Formula & Symmetry & lab value & Theory & Result \\
\hline
Mg2V4O9 & C2/c & - & HSE06 & calculated least direct gap 1.11 eV \\
Ca$_3$Si$_2$As$_4$ & #14 & - & HSE06 & calculated least direct gap 1.45 eV; calculated band gap with spin-orbit coupling 1.42 eV; density 3.68 g/cm³; energy above competing phases -53 meV/atom \\
Cs3AuSn4 & Pmmn & - & HSE06 & calculated least direct gap 1.23 eV; calculated band gap with spin-orbit coupling 1.02 eV \\
Ba$_4$OF$_6$ & #137 & - & HSE06 & calculated least direct gap 5.07 eV \\
ilmenite NaBiO3 & R-3 & - & HSE06 & calculated least direct gap 2.74 eV \\
ReLa$_4$Si$_5$O$_{18}$ & #1 & - & HSE06 & calculated least direct gap 2.85 eV \\
Y$_4$C$_7$ & #14 & - & HSE06 & calculated least direct gap 0.67 eV \\
Bi2MgO4 & C2/m & - & HSE06 & calculated least direct gap 3.77 eV \\
In2TeS2 & Cmc21 & - & HSE06 & calculated least direct gap 1.74 eV \\
SrSiN$_2$ & #14 & optical gap 4.2 eV (roughly, at an unstated temperature), band gap 4.2 eV (powder, diffuse reflectance) & HSE06 & calculated least direct gap 4.27 eV; calculated band gap with spin-orbit coupling 4.12 eV \\
Nb$_6$PbCs$_2$Cl$_{18}$ & #148 & - & HSE06 & calculated least direct gap 1.62 eV; calculated band gap with spin-orbit coupling 1.55 eV \\
WO$_3$ & #14 & WO3 (monoclinic, P21/c): band gap 2.8 eV; WO3 (phase not stated): band gap 2.7 eV (indirect, approximate) & HSE06 & calculated least direct gap 3.11 eV; calculated band gap with spin-orbit coupling 3.09 eV \\
BeZnO$_2$ & #33 & - & r²SCAN+rVV10 & calculated least direct gap 3.51 eV \\
Ni$_4$MgO$_8$ & #166 & - & r²SCAN+U & calculated least direct gap 0.78 eV \\
RuBiTe & #14 & - & HSE06 & calculated least direct gap 1.04 eV; calculated band gap with spin-orbit coupling 0.76 eV \\
Rb$_2$SiAs$_2$ & #72 & - & HSE06 & calculated least direct gap 2.02 eV; calculated band gap with spin-orbit coupling 1.70 eV; density 3.54 g/cm³; energy above competing phases -104 meV/atom \\
K4Sn3Se8 & Ccce & - & HSE06 & calculated least direct gap 2.42 eV; calculated band gap with spin-orbit coupling 2.36 eV \\
Sr$_6$Si$_2$O & #14 & - & HSE06 & calculated least direct gap 0.64 eV; calculated band gap with spin-orbit coupling 0.57 eV \\
calcium-ferrite-type Ga$_2$CaO$_4$ & - & - & HSE06 & calculated least direct gap 5.13 eV; calculated band gap with spin-orbit coupling 5.04 eV \\
La2InO2 & I4/mmm & - & r2SCAN & calculated least direct gap 0.37 eV; calculated band gap with spin-orbit coupling 0.16 eV \\
Sc11Ga20TcO48 & F222 & - & HSE06 & calculated least direct gap 3.35 eV \\
Ti$_3$ZrCa$_4$O$_{12}$ & #2 & - & HSE06 & calculated least direct gap 3.99 eV; density 4.23 g/cm³; energy above competing phases 14 meV/atom \\
double perovskite Ca2MnReO6 & P21/c & - & HSE06 & calculated least direct gap 1.45 eV \\
thortveitite-type Mg$_2$As$_2$O$_7$ & - & - & HSE06 & calculated least direct gap 5.52 eV \\
Bi3SbTe6 & P21/m & - & r²SCAN+rVV10 & calculated least direct gap 0.81 eV \\
Hg$_2$GeTe$_4$ & #121 & Hg2GeTe4 (I-4): band gap 0.4 eV (polycrystal, Goldsmid-Sharp estimate from the measured Seebeck maximum) & HSE06 & calculated least direct gap 1.15 eV; calculated band gap with spin-orbit coupling 0.82 eV \\
cubic ZrOS & - & - & HSE06 & calculated least direct gap 4.24 eV \\
K4V2O7 & C2/m & - & HSE06 & calculated least direct gap 5.12 eV \\
La3CuGeS7 & P63 & band gap 2.57 eV (hexagonal, approximate), band gap 2.57 eV & HSE06 & calculated least direct gap 2.93 eV; calculated band gap with spin-orbit coupling 2.69 eV \\
AlInTe$_2$ & #140 & - & r²SCAN+rVV10 & calculated least direct gap 0.10 eV \\
α-Hf$_2$O$_9$P$_2$ & #12 & - & HSE06 & calculated least direct gap 6.97 eV \\
ZnMgSeS & #156 & - & HSE06 & calculated least direct gap 3.05 eV; calculated band gap with spin-orbit coupling 2.92 eV; density 3.62 g/cm³; energy above competing phases 19 meV/atom \\